DFT results

## TlAs4O6Br (P6/mmm)
optB86b-vdW results
volume: 18.4 Å³ per atom

## cesium nickel ruthenium antimonide CsNiRu2Sb3 (Immm)
r2SCAN+rVV10 results
density: 6.39 g/cm³
cohesive energy: 4.11 eV/atom
states at Fermi level: 0.317 per eV per atom

## potassium strontium bromide KSr2Br5 (I4/mcm)
r2SCAN results
density: 3.93 g/cm³
energy above competing phases: 36 meV/atom
cohesive energy: 3.68 eV/atom
experiment: KSr2Br5 (P21/c): density 3.98 g/cm³ (single crystal, 5% Eu-doped)

## ordered Cs0.5Li0.5Cl (P4/nmm)
TASK results
calculated excess of the least direct gap over the band gap in TASK: 0.17 eV

## sodium gold scandium oxide Na6AuSc5O12 (P-1)
r2SCAN results
volume: 11.9 Å³ per atom

## potassium lead lanthanum fluoride KPbLaF6 (Imm2), element: F, temperature: 800, vacancies: 0
PET-MAD corrected by r2SCAN, by classical dynamics results
remark: the mean slope of a curved Arrhenius plot
activation energy of F's diffusion in the perfect crystal, in dynamics under a potential corrected by DFT: 0.40 eV

## CeSF (P4/nmm)
r2SCAN results
volume: 18.5 Å³ per atom
experiment: volume 18.45 Å³/atom (diffraction)

## zinc iridium selenide ZnIr2Se4 (Fd-3m), hydrogen interstitial defect (H(i))
r2SCAN, against HSE06's band edges results
defect's donor level, below the conduction-band bottom: 0.85 eV
defect's acceptor level, above the valence-band top: 0.79 eV
defect's deepest level, from the nearer band edge: 0.79 eV

## diamond (C), doped with 10^19 cm⁻³ B, grown at 1700 °C
VASP (PBEsol) results
log10 of the holes per cm³: 17.73
supersaturation: -1.09 eV

## BaCdSiS4 (Ama2)
r2SCAN results
calculated least direct gap: 3.33 eV

## niobium antimonide Nb5Sb4 (I4/m), (110)-oriented surface
PET-MAD, on a structure that it relaxed and DFT didn't results
adsorption energy of H by a learned potential, which relaxed the structure: -0.03 eV

## lead magnesium titanium oxide Pb3Mg4TiO12 (R3)
r2SCAN+rVV10 results
density: 6.94 g/cm³
energy above competing phases: 27 meV/atom
cohesive energy: 4.97 eV/atom

## ZrSeS (P2/m), (10-1) surface
r2SCAN+rVV10 results
surface energy: 0.22 J/m²

## Si: silicon with 1 B and 2 Zn added, and 1 Si removed, in charge state +1, structure b2821b
Our DFT code (PBEsol) results
energy from the start: -2.30 eV

## β-BaCu2S2
r2SCAN+rVV10 results
calculated band gap: 0.68 eV
experiment: BaCu2S2 (α, Pnma): band gap 2.3 eV

## magnesium indium aluminum oxide MgInAlO4 (C2/m)
r2SCAN+rVV10 results
net magnetic moment: 0.00 μB per atom